Simulation summary

Crystal  Space group  Case  Method  Remark  Result  experiment
PbF2  Fm-3m  -  SCAN  -  frequency of the q = 0 transverse optical mode 115 cm-1  zone-centre TO phonon = 102 cm⁻¹ (fluorite, infrared-active F1u mode)
BaFeSi4O10  No. 130  -  vdW-DF3-opt2  -  heat of formation -2.7 eV per atom  -
Cs2ZnGe3Te8  No. 19  -  vdW-DF3-opt2  -  atomic volume 36 A^3/atom  volume = 35.86 Å³/atom (293 K, diffraction)
mercurous sulfate  No. 13  -  r2SCAN  -  heat of formation -1.0 eV per atom  formation enthalpy = -743.1 kJ/mol (monoclinic, 298 K)
zircon-type holmium phosphate  -  -  r²SCAN+D3  -  elastic tensor component C33 397 GPa; elastic tensor component C44 82.8 GPa; elastic tensor component C66 19.2 GPa  -
Cs3Bi2I6Cl3  P-3m1  -  r²SCAN-L  -  heat of formation -1.3 eV per atom  -
Mg3Al2Si3O12  No. 230  -  LDA  -  elastic tensor component C33 304 GPa; elastic tensor component C44 91.1 GPa; elastic tensor component C66 91.1 GPa  C44 = 91.6 GPa (garnet, Brillouin scattering)
thulium phosphate  No. 141  -  PBE  without LO-TO splitting  ω_max(Γ) 1020 cm-1  highest zone-centre phonon = 1061 cm⁻¹ (295 K, micro-Raman)
wurtzite-derived zinc silicon nitride  -  -  LDA  -  heat of formation -1.1 eV per atom  -
YBCO (Ba2YCu3O7)  -  -  BEEF-vdW, Reuss's bound, as under hydrostatic pressure  -  bulk modulus B0 97 GPa  bulk modulus = 70.8 GPa (295 K, bulk YBCO with microcracks)
Re2P  No. 62  -  HSE06  -  elastic tensor component C33 560 GPa; elastic tensor component C44 243 GPa; elastic tensor component C66 206 GPa  -
sodium iodide  No. 225  -  HSE06  -  cell parameter a 6.490 Å  a = 6.473 Å
Cs4Ge(P2Se6)2  Pca21  -  revPBE  it relaxed far from the starting structure  cell parameter a 16.025 Å; b-axis length 8.353 Å; cell length c 26.115 Å  a = 14.327, b = 7.62, c = 24.63 Å (293 K, diffraction, on the paper's own axes)
CdSiP2  I-42d  -  PBE+D3  the highest of several in any direction  νLO(Γ) 505 cm-1  -
hexagonal yttrium manganite  No. 185  -  PBEsol  -  calculated energy band gap 0.6 eV  optical gap = 1.28 eV (hexagonal, single crystal, 298 K, absorption edge)
HfPtSn  F-43m  -  revPBE  -  cell parameter a 6.416 Å  a = 6.31 Å (diffraction)
calcium tantalum oxynitride  No. 26  -  LDA  -  cell parameter a 7.691 Å; b-axis length 5.474 Å; cell length c 5.597 Å  -
pentatitanium trisilicide  No. 193  -  HSEsol  -  polycrystalline shear modulus G 115 GPa; aggregate Young's modulus 280 GPa; ν_iso 0.216; elastic tensor component C11 334 GPa; elastic tensor component C12 128 GPa; elastic tensor component C13 59.2 GPa  shear modulus = 96 GPa (single crystal, Hill average of elastic constants measured by resonance), Young's modulus = 235 GPa (polycrystal, nanoindentation at 50 mN), Poisson's ratio = 0.22 (hexagonal D88 (Mn5Si3 type), single crystal, derived from measured single-crystal elastic constants), C11 = 285 GPa (hexagonal Ti5Si3, 298 K), C12 = 106 GPa (single crystal, rectangular parallelepiped resonance), C13 = 53.4 GPa (single crystal, rectangular parallelepiped resonance)
A15 Mo3Ga  Pm-3n  -  r²SCAN+D3  -  heat of formation -0.2 eV per atom  formation enthalpy = -66.4 kJ/mol (powder, high-temperature direct synthesis calorimetry)
LuCo3  No. 166  -  PET-OMat (a learned potential that was trained on PBE), at its own relaxed structure and not DFT's  -  heat of formation -0.2 eV per atom  -
1T-vanadium diselenide  No. 164  -  optB86b-vdW  -  atomic volume 20 A^3/atom  -
Ni3Sn4  No. 12  -  AM05  -  elastic tensor component C33 189 GPa; elastic tensor component C44 70.0 GPa; elastic tensor component C66 51.3 GPa  -
Ni3TeO6  R3  -  BEEF-vdW  -  longitudinal sound velocity 6.29 km s⁻¹; transverse sound velocity vt 3.34 km s⁻¹; Debye temp. 501 K  -
HgIn2Te4  No. 121  -  r²SCAN+rVV10  -  elastic tensor component C33 40.7 GPa; elastic tensor component C44 19.4 GPa; elastic tensor component C66 26.0 GPa  C33 = 44.7 GPa (defect stannite, single crystal, 77 K or room temperature, ultrasonic pulse superposition), C44 = 21.4 GPa (defect stannite, single crystal, ultrasonic pulse superposition), C66 = 24.1 GPa (defect stannite, single crystal, 77 K, ultrasonic)
szomolnokite (FeSO4·H2O)  No. 15  -  PBE  -  m_spin(Fe) 3.35 μB  -
EuF3  Pnma  -  revPBE  it relaxed far from the starting structure  net magnetic moment μ 1.5 μB per atom  -
defect chalcopyrite mercury gallium selenide  -  geometry optimized at the r²SCAN+rVV10 level  r²SCANh  -  calculated energy band gap 1.9 eV  band gap = 1.95 eV (300 K, unpolarized, optical absorption)
frankdicksonite (barium fluoride)  -  -  PBEsol  -  ion-clamped dielectric constant 2.42  electronic permittivity = 2.09
pyrochlore lanthanum hafnate  No. 227  -  B3LYP  -  calculated minimum direct band gap 6.33 eV  -
wurtzite AlN  P63mc  -  r²SCAN+rVV10  -  elastic tensor component C33 384 GPa; elastic tensor component C44 123 GPa; elastic tensor component C66 134 GPa  C33 = 395 GPa (hexagonal, single crystal, 298 K), C44 = 118 GPa (hexagonal, single crystal, 298 K), C66 = 130 GPa
Bi12GeO20  No. 197  -  PBE+D3  -  cell parameter a 10.178 Å  a = 10.145 Å
AlH3  R-3c  -  r²SCAN0  -  calculated energy band gap 4.8 eV  optical gap = 3.72 eV (powder, UV-vis diffuse reflectance absorption edge)